DFT results

| compound | space group | case | theory | remark | result | experimental value |
|---|---|---|---|---|---|---|
| tetragonal Hf$_{2}$TaNbCr$_{8}$ | P-4m2, tetragonal | 1/1 superlattice | WC | doubtful: it includes the strain energy of another functional's geometry | ΔE$_{f}$ -0.11 eV per atom | - |
| orthorhombic NiRuAl$_{3}$ | Cmmm, orthorhombic | 1/1 superlattice | GGA-PBEsol | - | density of states within about 0.4 eV of the Fermi energy 0.453 states/eV per atom | - |
| tetragonal FeCo$_{2}$Ir$_{2}$ZnGa$_{2}$ | P4/mmm, tetragonal | 2/2 superlattice | r²SCAN | - | aggregate compressional wave velocity V$_{P}$ 5.213 km/s; v$_{t}$ (polycrystal) 2.807 km/s; Θ$_{D}$ (elastic) 400.8 K | - |
| zinc-blende CdSe | F-43m | - | vdW-DF3-opt2 | - | mean atomic volume 29.0 Å3/atom | CdSe (P63mc): volume = 28.05 Å³/atom (diffraction) |